First-principles data

compound	symmetry	system	expt.	theory	remark	theoretical VBM–CBM gap [eV]
Au₃Pd (100) surface	I4/mmm	4.1 Å slab	-	DFT (r2SCAN)	-	0.00
Hf₂CuLiSe₅	Cmcm	atomically thin sheet, 1-layer slab	-	hybrid DFT (HSE06)	-	1.16
PtSe2	-	sheet	-	GFN1-xTB (tight binding)	-	1.02
GaBP₂ (112̄0) surface	R3m	7.1 Å slab	-	HSE06@PBE	-	1.51
digallium triselenide	-	film with its surfaces parallel to the (010) planes, ~12 Å thick, outermost Se replaced by S	-	HSE06@PBE	-	2.18
stishovite (silicon dioxide)	-	-	optical gap 8.75 eV (single crystal, 290 K, optical absorption threshold)	DFT (LDA)	-	5.67
wurtzite CdS	P63mc	-	band gap 2.42 eV (bulk)	PBE0@PBE	-	2.83
TiHfSrBaO₆	F4̄3m	-	-	PW91	-	2.40
CoMnCaP₂	I4̄m2	-	-	rev-vdW-DF2	-	0.00
Ru₂GeSi (110) surface	P4/mmm	8.3 Å slab	bulk RuSi0.5Ge0.5 (alloy, P213): band gap 0.2 eV (electrical transport)	WC	-	0.00
NaAgCO3	P63/mmc	-	-	rSCAN	-	1.46
tetragonal zircon BVO (110) surface	I4₁/amd	5.2 Å slab	-	DFT (PBEsol)	-	3.22
FeSi-type ruthenium monosilicide	P2₁3	-	band gap 0.31 eV (activated resistivity)	hybrid DFT (HSE06)	doubtful: the step to a band edge, which was taken from another method's bands, may not hold here	0.65
elemental silver	-	film with its surfaces parallel to the (111) planes, ~7 Å thick, outermost Ag replaced by Pt	-	DFT (PBE)	-	0.00
silicon disulfide	-	film with its surfaces parallel to the (110) planes, approximately 10 Å thick	-	DFT (LDA)	-	2.38
Al₂Ga₂InSb₅	R3m	-	-	DFT (LDA)	-	0.00